Y3Al [Pm-3m] | DFT-PBEsol | formation energy: -0.21 eV per atom
spinel sodium molybdate, V_{O}⁰ center, O-rich conditions | DFT-r2SCAN | defect formation enthalpy ΔH_f: 5.30 eV
KIrTe3 [P2_1/m] | r²SCAN+rVV10 | net magnetic moment μ: 0.00 μB/atom
hafnium(IV) nitride [C2/m] | DFT-HSE06 | calculated minimum direct band gap: 1.91 eV | calculated band gap including spin-orbit coupling: 1.88 eV [measured: Hf3N4 (I-43d): band gap = 2.05 eV (soft X-ray absorption and emission spectroscopy), band gap = 1.8 eV (at an unstated temperature, by x-ray absorption and emission)]
Lu2Sc4WN8 [Cm], (110) surface | DFT-r2SCAN | surface energy σ: 1.17 J/m2
Ba3Y2Hf2Si16N28 [P3m1] | DFT-r2SCAN | volume per atom: 11.8 Å3/atom
tantalum trisulfide [C2/m], NM calculation | r²SCAN+rVV10 | density ρ: 6.33 g/cm^3 | cohesive energy: 5.34 eV per atom [measured: TaS3 (phase not stated): density = 5.959 g/cm³ (x-ray)]
changchengite (BiIrS) | G0W0 from r²SCAN (with r²SCAN's spin-orbit coupling added) | calculated G₀W₀+SOC gap difference E_g(direct) − E_g(fundamental): 0.29 eV
Pd2FeGa [I4/mmm] | DFT-r2SCAN | elastic shear modulus: 38 GPa | Young's modulus E: 107 GPa
MoFe42Si13As2 [I4mm] | DFT-r2SCAN | formation energy: -0.18 eV per atom
ZrTaVCo3Sn2Bi [Cm] | DFT-r2SCAN | bulk elastic modulus: 152 GPa
Cd2GaAlAs2S2 [P2_1] | DFT-r2SCAN | net magnetic moment μ: 0.00 μB/atom
SnGeO3 [R-3] | evGW0 | calculated energy band gap: 4.37 eV
MoZn4In7Sn4P15Cl [P1], element: Sn | r²SCAN, calibrated | isomer shift δ(¹¹⁹Sn): 1.80 mm/s
Ca3PbSn4O12 [Pm] | DFT-r2SCAN | density ρ: 6.51 g/cm^3 | formation energy ΔE_cp relative to the most competing phases: 25 meV atom⁻¹ | cohesive energy: 5.07 eV per atom
chalcopyrite-type BeSiP2 | DFT-r2SCAN | ε_static (point-charge screening): 9.8
Sr5(AsO4)3F [P63/m] | DFT-r2SCAN | formation energy: -2.66 eV per atom
Ti8Ta4PtAu11C8 [R-3m] | DFT-r2SCAN | formation energy: -0.64 eV per atom
BeGaAlO4 [R-3] | DFT-r2SCAN | elastic shear modulus: 65 GPa | Young's modulus E: 172 GPa
Rb4Hf5O12 [P-3], (0001) surface | r²SCAN+rVV10 | valence band maximum below the vacuum level: 4.01 eV
niningerite (magnesium sulfide) | DD-r²SCANH | offset of the lowest direct gap above the band gap computed with DD-r²SCANH: 1.17 eV
WGeSi [P4/nmm] | DFT-r2SCAN | density ρ: 10.50 g/cm^3 | formation energy ΔE_cp relative to the most competing phases: 14 meV atom⁻¹ | cohesive energy: 5.65 eV per atom | DOS at the Fermi level: 0.11 per eV per atom
ScHfN2 [R-3m] | DFT-PBEsol | density ρ: 9.28 g/cm^3 | formation energy ΔE_cp relative to the most competing phases: -3 meV atom⁻¹ | DOS at the Fermi level: 0.22 per eV per atom
RhGe [Pnma], (011) surface, slab: large | DFT-r2SCAN | E_ads of H2O (r2SCAN): -0.34 eV | E_ads of NH3 (r2SCAN): -0.69 eV | r2SCAN adsorption energy difference (H2O minus NH3): 0.35 eV